Calculated properties

| Compound | Functional | Computed widest band gap in the vicinity of the Fermi level [eV] | Computed HOMO-LUMO energy gap ΔE<sub>HL</sub> [eV] | measured |
|---|---|---|---|---|
| defect chalcopyrite Ga<sub>2</sub>ZnSe<sub>4</sub> | DFT (r2SCAN) | 2.041 | 2.041 | band gap = 2.47 eV (powder, 295 K, diffuse reflectance) |